Calculations on ordered Sn0.5Ge0.5S0.25Se0.75 (R3m) (-0.75% uniaxial strain along [11-20]) with PBEsol (remark: doubtful: it relaxed to a cell whose proportions differ from the given one's by over 8%) yield a strain energy of 0.256 meV atom⁻¹ and a σ (uniaxial, tension positive) of -0.472 GPa.
With HSE06, we obtain for ordered Ba0.5Sr0.5Mg (P4/mmm) a lowest zone-centre optic mode frequency (negative when imaginary) of 43.24 cm^-1.
Calculations on Al1 O4 W1 (C2/m) (-1% biaxial strain in the (010) plane) with HSE06 yield a lowest zone-centre optic mode frequency (negative when imaginary) of 154.0 cm^-1.
With r2SCAN+rVV10, we obtain for Cd2 Ni2 Pd1 Zn1 (I4mm) a ΔEf of -0.2 eV atom⁻¹.
Calculations on Cd5 Pb1 Se6 (C2/m) with HSE03 yield a calculated direct gap Eg,dir of 1.284 eV.
With SevenNet-0 (machine-learned potential), we obtain for CsGeSbI6 (P312) an arithmetic mean of the Voigt and Reuss shear moduli of 2.96 GPa, an isotropic Young's modulus in the Voigt–Reuss–Hill (VRH) scheme of 7.79 GPa, an elastic constant C11 of 12.53 GPa, an elastic constant C12 of 4.95 GPa, an elastic constant C13 of 5.51 GPa and an elastic constant C33 of 7.80 GPa.
Calculations on MgCo2Al3 (P4/mmm) (on the lattice of MgRu2Al3) with HSE06 yield a net spin moment of 0.3 μ_B/atom.
With PBEsol, we obtain for Mn1 O6 Pd2 Pt1 (Cmmm) (+1.5% biaxial strain in the (001) plane, other dimensions held) (remark: doubtful) a lowest zone-centre optic mode frequency (negative when imaginary) of -106.5 cm^-1.
Calculations on CaVSb2 (R3m) with r2SCAN (remark: without LO-TO splitting) yield a top zone-centre optical mode of 199 cm^-1.
Calculations on Mg5 S2 Se3 Te1 Zn1 (P1) with PBEsol yield an incompressibility of 50 GPa.
With HSE06, we obtain for ordered Ga0.75Al0.25N (R3m) a calculated direct gap Eg,dir of 3.448 eV. In experiments on Ga0.75Al0.25N (alloy, P63mc), the band gap is 3.95 eV (film, 106 nm, 300 K, spectroscopic ellipsometry).
Calculations on CsInBr2 (R-3m) with r2SCAN yield a conduction-band effective mass of 0.48 m_e.
With vdW-DF3-opt2, we obtain for TaAu3 (P4/mmm) an atomic volume of 17 Å^3/atom.
With LDA, we obtain for Sn2Si2CGe3 (Amm2) (-4.5% uniaxial strain along [001]) (remark: doubtful: the k-mesh, or the interpolation on it, may be too coarse) a near-Fermi-level density of states (DOS, window half-width ≈ 0.2 eV) of 0.158 states/eV per atom.
Calculations on Cl6 Fr2 Ga1 Na1 (Fm-3m) with r2SCAN+D3(BJ)-ATM yield a ΔEf of -2.0 eV atom⁻¹.
With TM, we obtain for Ba1 Cu1 Fe1 O5 Y1 (P4mm) (remark: not the ground state) a near-Fermi-level density of states (DOS, window half-width ≈ 0.2 eV) of 0.167 states/eV per atom, a near-EF spin polarization of -2.66 % and a highest spin magnetic moment among all atomic sites of 3.745 μB.
With HSE06+D3(BJ), we obtain for ZrTiSe4 (P2/m) (-3% uniaxial strain along [010], other dimensions held) a near-Fermi-level density of states (DOS, window half-width ≈ 0.2 eV) of 0.082 states/eV per atom, a strain energy of 8.590 meV atom⁻¹ and a σ (uniaxial, tension positive) of -4.091 GPa.
Calculations on Al1 Bi1 Cu1 (P6_3mc) with PET-OMAD-S (machine-learned potential) yield an elastic constant C44 of 10.94 GPa, a VRH Poisson's ratio of 0.366, a polycrystalline longitudinal sound velocity of 3.251 km/s, a polycrystalline transverse sound velocity of 1.495 km/s and an elastic-constant Debye temperature TD of 181.4 K.
Calculations on ordered Ga0.25In0.75As (P-3m1) (+1.5% shear strain between [1-100] and [0001]) with r2SCAN yield a ⟨dNN⟩ of 2.774 Å, a shortest In nearest-neighbour distance of 2.825 Å and a maximum distance from In to its first-shell neighbors of 2.890 Å.
With r2SCAN, we obtain for ZnYGaSe2STe (P1) (on the lattice of ZnInGaSe2STe) a lowest zone-centre optic mode frequency (negative when imaginary) of 47.11 cm^-1.
Calculations on TaMo8 (I4/mmm) with HSE06 yield a calculated energy gap of 0.0 eV.
Calculations on Al3 Cu1 Ni1 Pt1 (P3m1) (+2.4% uniaxial strain along [1-100]) with r2SCAN+rVV10 yield a near-Fermi-level density of states (DOS, window half-width ≈ 0.2 eV) of 0.240 states/eV per atom and a σ (uniaxial, tension positive) of 3.309 GPa.
Calculations on wurtzite cadmium(II) selenide (P6_3mc) (-2.25% uniaxial strain along [11-20]) with mBJ yield a calculated energy gap of 1.9 eV. Measurements on unstrained CdSe (P63mc) find a band gap of 1.7 eV (bulk).
With PBEsol, we obtain for Cu2 In2 Se5 Zn1 (Cm) (remark: without LO-TO splitting) a top zone-centre optical mode of 229 cm^-1.